Calculated properties

| Formula | Space group | Case | Method | Remark | Result | lab value |
|---|---|---|---|---|---|---|
| Ca₃Be₄Zn₂As₆ | P-3m1 | gap: HSE06, wavelength: 589, thickness: 500 | r2SCAN+rVV10 with independent particles and HSE06's gap, where absorption reaches 1 per μm | by direct transitions alone, 1.39 eV above the indirect gap | photon energy at which absorption reaches 1 per μm 2.51 eV | - |
| Ge2TeSe | Pm | - | r2SCAN+D4 | - | energy of formation -0.10 eV/atom | - |
| B19 TiAu | - | - | r2SCAN+rVV10 | - | energy of formation -0.48 eV/atom | - |
| Ba2Se2S | I41md | - | r2SCAN+rVV10 | - | net moment 0.00 μB/atom | - |
| −1%-strained NC–Si–NH–Si(NH)–F dimer structure | - | - | Quantum ESPRESSO (PBE, equivalent core) | - | N 1s shift -1.16 eV; Si 2p shift of the left atom 1.41 eV | - |
| ZrPS | P4/nmm | - | a learned potential, on a structure that the potential relaxed and DFT didn't | - | volume by a learned potential, on a structure that it relaxed and DFT didn't 16.54 Å³ per atom; formation energy by a learned potential, on a structure that it relaxed and DFT didn't -1.441 eV per atom; energy above rivals by a learned potential, on a structure that it relaxed and DFT didn't 39 meV per atom | - |
| CuBe₂O₂F | R-3m | - | DFT-r2SCAN | - | net moment 0.00 μB/atom | - |
| AlOCl | Pmmn | - | DFT-r2SCAN | - | energy of formation -2.63 eV/atom | formation enthalpy -794.8 kJ/mol (powder, 298 K, solution calorimetry) |
| TbRh₂Si₂ | I4/mmm | - | DFT-r2SCAN | - | volume 16.3 Å³/atom | volume 16.22 Å³/atom (diffraction) |
| BaTh2Au2 | I4/mmm | (105) surface | DFT-r2SCAN | - | work function 2.89 eV | - |
| CaCuAs(0001) slab | P6₃/mmc | - | DFT-r2SCAN | - | surface energy 1.11 J/m2 | - |
| CaPrMg₄ | P4/nmm | - | DFT-r2SCAN | - | density 2.81 g/cm³; energy above competing phases 39 meV/atom; states at Fermi level 0.63 per eV per atom | - |
| ZrSe2S | P21/m | - | r2SCAN+rVV10 | - | density 5.13 g/cm³; energy above competing phases -22 meV/atom; cohesive energy 4.95 eV/atom | - |
| NiO₂(010) slab | Pnnm | NM calculation | DFT-r2SCAN | - | surface energy 1.25 J/m2 | - |
| BaNiSi2 | Cmcm | - | DFT-r2SCAN | - | density 5.13 g/cm³; cohesive energy 4.38 eV/atom; states at Fermi level 0.62 per eV per atom | - |
| LiBa₂ScSi₂ | P-4m2 | - | r2SCAN+rVV10 | - | density 3.81 g/cm³; energy above competing phases -5 meV/atom; cohesive energy 3.86 eV/atom; states at Fermi level 0.04 per eV per atom | - |
| RbBr2F | P63/mmc | - | DFT-r2SCAN | - | volume 35.5 Å³/atom | - |
| H\|Ge1Si1\|Cl at −2.5% strain with 16.5×10¹² holes per cm² | - | - | VASP (PBE, rigid bands) | - | Stark shift of the gap 44 meV | - |
| benitoite-type BaSi₄O₉ | - | - | DFT-r2SCAN | - | calculated least direct gap 5.25 eV | - |
| Tl₂Zn₃S₄ | P-4m2 | - | DFT-r2SCAN | - | density 5.96 g/cm³; energy above competing phases 47 meV/atom; cohesive energy 3.02 eV/atom | - |
| BaSrIr₄(111) slab | F-43m | alternative termination | DFT-PBE | - | surface energy 0.97 J/m2 | - |
| zinc-doped GaAs with a dopant concentration of 10^20.55 cm⁻³, grown at 800 °C and anion share 0.7 | - | - | Our DFT code (r2SCAN) | - | log10 of the holes per cm³ 20.55; log10 of the solubility per cm³ 20.67; supersaturation -0.0783 eV | - |
| SiC: 4H-SiC with 2 Al, 1 C and 1 N added, and 2 Si removed, in charge state −2, structure a8b1fe | - | - | Our DFT code (PBEsol) | - | energy from the start -3.09 eV | - |
| NaMoSbO₆ | P6₃ | - | r2SCAN+U | - | density 4.24 g/cm³ | - |